DFT results

Formula; Space group; Case; Functional; Result; experimental value
Zn8S5Se2Te; P3m1; +0.75% biaxial strain in the (0001) plane; r2SCAN; theoretical lowest direct bandgap 0.714 eV; -
InVO4; Cmcm; +3% biaxial strain in the (001) plane; DD-r²SCANH; theoretical lowest direct bandgap 5.982 eV; -
Ca4Mg4Si3Ge; I4mm; biaxially strained by +1.5% in the (001) plane; r²SCAN0; theoretical lowest direct bandgap 1.228 eV; -
MgBeCd2Te4; P3m1; -; PBEsol+D3(BJ); theoretical lowest direct bandgap 1.188 eV; -
Sc4In2GaN7; I4mm; +2.4% uniaxial strain parallel to [001]; r2SCAN; theoretical lowest direct bandgap 0.747 eV; -
TaCl4; C2/m; -; HSE06; theoretical lowest direct bandgap 2.161 eV; -
CdI3; C2; -; r2SCAN; theoretical lowest direct bandgap 2.232 eV; -
CuCoSnSe4; Imma; biaxially strained by +2% in the (001) plane; HSE06; "theoretical lowest direct bandgap 0.850 eV; strain energy 5.699 meV atom⁻¹; half-trace of the in-plane stress tensor (compression negative) 2.123 GPa"; -
Ge2BiNbO6; R3; -; HLE17; theoretical lowest direct bandgap 2.371 eV; -
Lu2Se3; R-3; -; r2SCAN; theoretical lowest direct bandgap 2.565 eV; -
C4H10N12O8; C2/c; at p = 1.5 GPa; rVV10; theoretical lowest direct bandgap 3.080 eV; -
NaLiZrF6; P312; using the NaLiTiF6 cell parameters; LDA; theoretical lowest direct bandgap 6.926 eV; -
Ga8Se5S3; P3m1; -; HSE06@PBE; theoretical lowest direct bandgap 1.984 eV; -
SrPbSSe; R3m; using the SrCaSSe cell parameters; r2SCAN; theoretical lowest direct bandgap 1.991 eV; -
sellaite (MgF2); -; -3% biaxial (001) strain at constant perpendicular cell length; r²SCAN+D3(BJ); theoretical lowest direct bandgap 8.581 eV; unstrained MgF2 (P42/mnm): band gap = 12.4 eV (reflectance)
Bi3SbTe6; R-3m; at 4 GPa; HSE06; theoretical lowest direct bandgap 0.455 eV; -